First-principles data

Compound, Space group, Case, Theory, Remark, Highest Γ-point phonon frequency [cm-1], observed
Ca2AgInTe4, I-42m, -, DFT (LDA), without LO-TO splitting, 213, -
WGe2, I4/mmm, biaxially strained by -1% in the (001) plane, DFT (r2SCAN), without LO-TO splitting, 271, -
Ag3TaSe4, P-43m, -, PET-OMat-S (machine-learned potential), without LO-TO splitting, 243, -
Sn3GeSi2, Imm2, -, DFT-PBEsol, without LO-TO splitting, 342, -
CoMn3Ni4, P4/mmm, uniaxial strain ∥ [110]: +1.6%, DFT-PBEsol, not the ground state; without LO-TO splitting, 286, -
PtAlGe, F-43m, -, hybrid DFT (HSE06), without LO-TO splitting, 256, -
HfZr2Cu, P4/mmm, "under biaxial strain of +1.6% in the (001) plane, other dimensions fixed", PET-OMat-S (machine-learned potential), without LO-TO splitting, 165, -
alpha-O, -, at 6 GPa, BLYP+D3, without LO-TO splitting, 1496, -
VPd, Pmma, uniaxial strain ∥ [100]: +1.5%, HSE12, without LO-TO splitting, 225, -
GaAl5N5Sb, P3m1, -, PET-OMat-S (machine-learned potential), without LO-TO splitting, 807, -
Sc2SeP, P63/mmc, -, MACE-MPA-0 (machine-learned potential), without LO-TO splitting, 311, -
Al2O3, Cmc21, biaxially strained by +2% in the (001) plane, DFT (r2SCAN), without LO-TO splitting, 1030, "unstrained Al2O3 (corundum, R-3c): highest zone-centre phonon 751 cm⁻¹ (ceramic, Raman backscattering)"
Ru3LiSi2, P4/mmm, -, DFT-PBEsol, without LO-TO splitting, 489, -
ordered In0.2Al0.8Sb, Imm2, biaxially strained by +3% in the (001) plane, DFT (r2SCAN), without LO-TO splitting, 305, -
Al4NP2Sb, P-4m2, biaxially strained by +1.6% in the (110) plane, DFT (r2SCAN), without LO-TO splitting, 496, -
Sr2Ca2Bi2S, I4/mmm, -3% uniaxial strain along [001], hybrid DFT (HSE06), without LO-TO splitting, 381, -
WRu2Ga, P4/mmm, -, hybrid DFT (HSE06), without LO-TO splitting, 234, -
VCo3Al2, P4/mmm, "+2.4% uniaxial strain along [001], other dimensions held", hybrid DFT (HSE06), "doubtful: the run may have ended in a false, metastable or unconverged electronic or spin state; without LO-TO splitting", 324, -
Ruddlesden-Popper Rb3Cd2Cl7, -, -, SevenNet-0 (machine-learned potential), without LO-TO splitting, 209, -
ordered Hf3Mo0.5W0.5Co2, I4/mmm, at the lattice parameters of Al6MoWCo4, DFT-PBEsol, without LO-TO splitting, 304, -
ZrS2, P63mc, uniaxial strain ∥ [11-20]: +3%, PET-OMat-S+D3(BJ) (machine-learned potential), without LO-TO splitting, 340, unstrained ZrS2 (P-3m1): highest zone-centre phonon 335 cm⁻¹ (Raman at room temperature)
wurtzite ZnO, -, "under biaxial strain of -3% in the (10-10) plane, other dimensions fixed", PBEsol+U, without LO-TO splitting, 593, "unstrained ZnO (P63mc): highest zone-centre phonon 551.7 cm⁻¹ (single crystal, 10 K, inelastic neutron scattering)"
Pd9InSb2, P-3m1, +4.5% [0001]/[1-100] shear strain, DFT (r2SCAN), without LO-TO splitting, 202, -
SrOs2O6, P-31m, "+1.5% biaxial strain in the (0001) plane, other dimensions held", DFT-PBEsol, without LO-TO splitting, 652, -